DFT results

With r2SCAN meta-GGA, we obtain for CsRbCdFeH6 [P3m1] (on the lattice of CsRbMgFeH6) (remark: doubtful) an electron effective mass of 1.60 m_e.
With PBEsol+DMFT, we obtain for MnCuSi<sub>2</sub> [P2<sub>1</sub>, monoclinic] a largest lasting moment of a d shell in the paramagnet of 0.079 μB, a largest instantaneous moment of a d shell of 1.805 μB and a mass enhancement of the quasiparticles of 1.256.
With HSE06 hybrid DFT, we obtain for Mg<sub>4</sub>Hf<sub>4</sub>Cu<sub>3</sub>AgZn<sub>4</sub> [P-43m, cubic] (remark: doubtful: it includes the strain energy of another functional's geometry) a formation energy of -0.12 eV/atom.
Calculations on Hf<sub>2</sub>Zr<sub>4</sub>FeSn<sub>2</sub> [Amm2, orthorhombic] with r2SCAN meta-GGA yield a bulk modulus of 118 GPa.
With EAM (force field), we obtain for AuAl8 [I4/mmm] (remark: without LO-TO splitting) a highest zone-center phonon of 253 cm-1.
With r2SCAN meta-GGA, we obtain for ZnNbF<sub>6</sub> [Fm-3m, cubic] (-1.5% biaxial strain in the (001) plane, other dimensions held) a mean distance to the nearest neighbour of 1.967 Å, a shortest distance from Zn to its first shell of neighbours of 1.969 Å and a longest distance from Zn to its first shell of neighbours of 2.018 Å.
With HSE06 hybrid DFT, we obtain for lanthanum zirconate [C2/m, monoclinic] (+3% biaxial strain in the (001) plane) a volume of 18.5 Å³/atom. Measurements on unstrained La2Zr2O7 (Fd-3m) find a volume of 14.35 Å³/atom (diffraction).
With EAM (force field), we obtain for Ag2NiAu9 [C2/m] a lowest optical phonon at the zone centre (negative if imaginary) of 46.20 cm⁻¹.